Computed values

formula, space group, system, theory, remark, result, experimental value
orthorhombic zinc germanium nitride, -, (010) slab, r2SCAN, -, surface energy σ 1.9 J/m², -
Y5ZrN6, C2/m, -, r2SCAN, -, average volume per atom 14 Å3/atom, -
YGa2, P6/mmm, (10-11) slab, r2SCAN+rVV10, -, surface energy σ 1.3 J/m², -
wurtzite ZnSe, P63mc, -, DD-r2SCANH with spin-orbit coupling, -, calculated energy band gap 2.8 eV, band gap 2.8 eV (wurtzite)
Ge2Se3, R-3m, -, r2SCAN, -, average volume per atom 23 Å3/atom, -
CaLaGaMoO6, Pc, -, r2SCAN+U, the magnetic order is undecided, magnetization M 0.2 μ_B/atom, -
AgMg2InTe4, I-42m, -, r2SCAN+rVV10, -, average volume per atom 33 Å3/atom, -
Ba3Ti3O8, C2/m, -, r2SCAN+rVV10, -, G 92 GPa; Young's modulus 229 GPa, -
Ga2GeO5, Pnnm, -, r2SCAN, no self-trapped carrier was found, self-trapping energy E_ST for electrons 0.00 eV, -
CuPt-ordered Ga2AsP, -, -, r2SCAN, -, ionisation energy of a hydrogen-like donor 12.6 meV; donor Bohr radius 46.2 Å; static dielectric constant for point-charge screening 12.3, -
antiperovskite Ca3AuN, -, neutral N vacancy (V(N)), r2SCAN, -, vacancy-induced change in total magnetic moment 0.00 μ_B, -
HoTeI, Pmmn, -, HSE06, 4f levels left out, calculated energy band gap 2.1 eV, -
TiNbAlC, P-3m1, (10-10) slab, r2SCAN, -, E_vac − E_F 4.1 eV, -
YMn2Si2, I4/mmm, "(001) slab, slab: large", RPBE, -, ΔE_H (RPBE) -0.22 eV; ΔE_S (RPBE) -3.01 eV; ΔE_H* − ΔE_S* (RPBE) 2.80 eV, -
Nb2FeB2, P4/mbm, -, r2SCAN, -, mass density 7.65 g/cc; ΔE vs. competing phases 19 meV/atom; cohesive energy E_c 6.64 eV per atom; total density of states (TDOS) at E_F 0.32 per eV per atom, -
In2GaSb3, I-4m2, -, r2SCAN+rVV10, -, magnetization M 0.0 μ_B/atom, -
Ra2Mg(PO4)2, P21/c, Ag interstitial defect (Ag(i)), r2SCAN, -, binding energy of a single interstitial Ag atom -3.32 eV; relaxation volume Ω_rel of an interstitial silver atom 16.7 Å3; change in total magnetic moment of the cell on adding one Ag atom 1 μ_B, -
LiCuIn2Se4, I-4, -, HSE06+D3, -, calculated minimum direct energy gap 1.72 eV; calculated electronic band gap E_g with SOC included 1.62 eV; mass density 5.29 g/cc; ΔE vs. competing phases 3 meV/atom, "LiCuIn2Se4 (alloy, I-42d): band gap 1.5 eV"
K2AuZn, R3m, -, rev-vdW-DF2, -, mass density 3.75 g/cc; ΔE vs. competing phases 10 meV/atom; total density of states (TDOS) at E_F 0.51 per eV per atom, -
defect chalcopyrite HgAl2Se4, -, (102) slab, r2SCAN+rVV10, -, surface energy σ 0.7 J/m², -
ScPd5Sn, P4/mmm, -, r2SCAN+rVV10, -, G 59 GPa; Young's modulus 156 GPa, -
Rh5GeSi2, Pbam, -, r2SCAN, -, formation energy per atom -0.7 eV per atom, -
CaSO4, P6222, -, r2SCAN, -, average volume per atom 15 Å3/atom, volume 14.72 Å³/atom (diffraction)
Ba2SiSe4, P21/m, -, r2SCAN, -, formation energy per atom -1.7 eV per atom, -
Li2Ag2Zn, R-3m, -, r2SCAN+rVV10, -, B_0 63 GPa, -
Mg2VN3, C2/c, -, r2SCAN, -, calculated energy band gap 0.0 eV, -
Hf3Nb2Ga3, P63/mcm, -, r2SCAN, -, average energy of a set of vacancies 3.28 eV, -
zinc silicate (Zn2SiO4), Pbca, Cl interstitial defect (Cl(i)), "r2SCAN, against HSE06's band edges", -, donor ionization energy 2.19 eV; energy of the defect's acceptor level (E_VBM = 0) 2.46 eV; deepest defect level measured from the nearest band edge 2.19 eV, -
Mg3CdS4, R-3m, -, "r2SCAN+U, scaled to measurement", -, Mn²⁺ luminescence energy from r2SCAN+U 1.86 eV, -
Sr2Al6O11, Pnnm, interstitial Mg, "r2SCAN, against HSE06's band edges", -, donor ionization energy 0.57 eV; deepest defect level measured from the nearest band edge 0.90 eV, -
NbSe4, P4/mcc, -, r2SCAN+rVV10, -, surface energy γ of the lowest-energy face in its most stable termination 0.22 J/m², -
SrZnAsF, P4/nmm, -, derived from a search for surface states (r2SCAN), -, fraction of the bulk semilocal band gap retained at the surface 82 %, -